compound & symmetry & system & theory & remark & result & experimental value \\
\hline
AlScO3 & C2/m & - & BLYP & doubtful: it includes the strain energy of another functional's geometry & formation energy from the elements -3.41 eV/atom & - \\
Ag$_2$Nb$_4$O$_{11}$ & R3c, No. 161 & $\mathrm{N_{O}}$ defect (site 5 of 5), 1 in 22 & B3LYP & - & calculated ε(lowest unoccupied) − ε(highest occupied) 1.929 eV; total spin magnetic moment of the cell 1 Bohr magnetons; maximum local spin moment 0.349 Bohr magnetons & - \\
CdZnCl$_4$ & C2/m, No. 12 & - & PBE+D3(BJ) & - & lowest zone-center optical phonon frequency (negative if imaginary) 55.89 cm⁻¹ & - \\
W$_3$MoSi$_8$ & P2/m, No. 10 & $\mathrm{Ta_{W}}$ defect (site 1 of 2), 1 in 6 & DFT (PBEsol) & - & lattice constant a 4.538 angstrom; lattice parameter b 4.536 angstrom; c 7.856 angstrom; average of the 10 shortest interatomic distances from the doping site 2.627 angstrom; change in cell volume per atom 0.884 % & - \\
GaAl$_2$N$_3$(11$\bar{2}$0) slab & P$\bar{3}$m1, No. 164 & 7.3 Å film & DFT (PBEsol) & - & ionization potential (IP) 4.58 eV & - \\
MgGeO3 & C2/m & (100) surface, 21.3 Å film & DFT (PBEsol) & - & surface energy σ 0.94 J m-2 & - \\
NaTl-type LiZn(1 1 1) slab & - & 10.7 Å film & r2SCAN meta-GGA & - & DOS near E$_F$ (about ±0.2 eV) 0.353 states/eV per atom & - \\
ZrTiO$_4$(1 0 0) slab & I$\bar{4}$m2, No. 119 & 5.8 Å film & HSE06 hybrid DFT & - & calculated energy gap 4.22 eV & bulk ZrTiO4 (alloy, Pbcn): band gap 3.65 eV (diffuse reflectance at room temperature) \\
monoclinic ZnWO$_4$(0 1 0) slab & - & 5.8 Å film & DFT (PBE) & - & surface energy σ 0.24 J m-2 & - \\
MgBe$_3$O$_4$(0 1 0) slab & Cm, No. 8 & 7.1 Å film & DFT (PBE) & - & average nearest-neighbour interatomic distance 1.636 angstrom; film thickness t from the outermost nuclear positions 6.090 angstrom; minimum interatomic distance 1.534 angstrom & - \\
orthorhombic molybdenum rhenium sulfide Mo3ReS8 & No. 25 & neutral interstitial molybdenum, 24-atom supercell, elemental reference states & MACE-MPA-0 (machine-learned potential) & doubtful: it includes the strain energy of another functional's geometry & defect formation enthalpy ΔH$_f$ 1.25 eV & - \\
ZrTiN & Cmmm & (010) surface, 7.7 Å film & DFT-LDA & doubtful: it includes the strain energy of another functional's geometry & surface energy σ 2.78 J m-2 & - \\
In$_3$Ga$_2$AlSb$_6$ & Pm, No. 6 & - & SevenNet-0 (machine-learned potential) & - & volume 33.3 Å³ per atom & - \\
NaCl-type YAs(0 0 1) slab & - & 8.7 Å film & DFT (PBE) & - & surface energy σ 0.66 J m-2 & - \\
wurtzite ZnSe(10$\bar{1}$0) slab & P6$_3$mc, No. 186 & 3.5 Å film & DFT (PBE) & - & surface energy σ 0.22 J m-2 & ZnSe (F-43m): surface energy 0.6 J/m² ((110) face, fracture energy, fracture experiments) \\
diamond cubic Si & Fd-3m & - & DFT-LDA & - & G$_H$ 63.57 GPa; polycrystalline Young's modulus (Hill) 156.3 GPa; elastic stiffness coefficient c$_{11}$ 160.2 GPa; elastic stiffness coefficient c$_{12}$ 64.32 GPa; elastic stiffness coefficient c$_{44}$ 76.80 GPa; VRH Poisson's ratio 0.229 & shear modulus 64.1 GPa, Young's modulus 163 GPa (single crystal, listed for {111} crack plane), C11 165.7 GPa (single crystal, 298 K, adiabatic), C12 64 GPa (single crystal, 300 K), C44 79.59 GPa (diamond cubic, single crystal), Poisson's ratio 0.27 (298 K) \\
CrNiTe$_2$(0 1 0) slab & Imm2, No. 44 & 17.1 Å film & DFT (PBE) & - & DOS near E$_F$ (about ±0.2 eV) 0.696 states/eV per atom; spin polarization near the Fermi level 16.86 %; maximum local spin moment 3.569 Bohr magnetons & - \\
MgPbO$_2$(1 0 0) slab & P4/nmm, No. 129 & 6.0 Å film & HSE06@PBE & - & conduction band minimum below the vacuum level 2.86 eV & - \\
Cd2SSe & R3m & Br substituting for S, under +0.5% of biaxial strain in the (0001) plane ({111} on the underlying cubic axes), 1 in 7 & DFT (PBEsol) & - & lattice constant a 4.233 angstrom; c 20.93 angstrom; average of the 4 shortest interatomic distances from the doping site 2.862 angstrom; change in cell volume per atom 1.708 % & - \\
Hf$_3$ZrS$_8$ & - & nanosheet & DFT (PBE) & - & formation energy from the elements -1.59 eV/atom & - \\
KZnP & P6$_3$/mmc, No. 194 & under -1% of biaxial strain in the (0001) plane & PBE+U & - & calculated widest gap in the density of states around E$_F$ 0.924 eV; calculated ε(lowest unoccupied) − ε(highest occupied) 0.924 eV & - \\
TiMoTe$_4$ & P$\bar{6}$m2, No. 187 & - & rev-vdW-DF2 & - & DOS near E$_F$ (about ±0.4 eV) 0.414 states/eV per atom & - \\
zinc-blende GaAs & F-43m & - & DFT (PBE) & - & volume 23.7 Å³ per atom & volume 22.59 Å³/atom (diffraction) \\
Cd8SeSTe6 & Cm & - & HSE06@PBE & - & calculated energy gap 1.17 eV & - \\
antiperovskite Ca$_3$PbO & - & - & DFT (PBE) & - & volume 23.2 Å³ per atom & volume 22.77 Å³/atom (diffraction) \\
marcasite FeTe$_2$ & Pnnm, No. 58 & neutral $\mathrm{Te_{i}}$ defect, 24-atom cell, Fe-rich & DFT (PBE) & - & defect formation enthalpy ΔH$_f$ 6.31 eV & - \\
stishovite (SiO$_2$) & - & neutral $\mathrm{Va_{O}}$ defect, 24-atom cell, Si-rich & DFT (PBE) & - & defect formation enthalpy ΔH$_f$ 2.32 eV & - \\
Na$_2$Au & I4/mcm, No. 140 & $\mathrm{Ag_{Na}}$ defect, 1 in 16 & DFT-LDA & - & DOS near E$_F$ (about ±0.4 eV) 0.284 states/eV per atom & - \\
alpha-SnO & P4/nmm & sheet, 2 layers & PBE+D3(BJ) & - & cleaving energy 0.57 J m-2 & - \\
PtNi$_2$Si$_6$(11$\bar{2}$0) slab & P$\bar{3}$m1, No. 164 & 5.9 Å film & DFT (PBE) & - & surface energy σ 1.14 J m-2 & - \\
InGaPAs & P3m1 & - & DFT-LDA & - & calculated ε(lowest unoccupied) − ε(highest occupied) 0.000 eV & - \\
Sc$_4$AlGaN$_6$ & C2/m, No. 12 & - & PET-OMat-S (machine-learned potential) & - & formation energy from the elements -1.46 eV/atom & - \\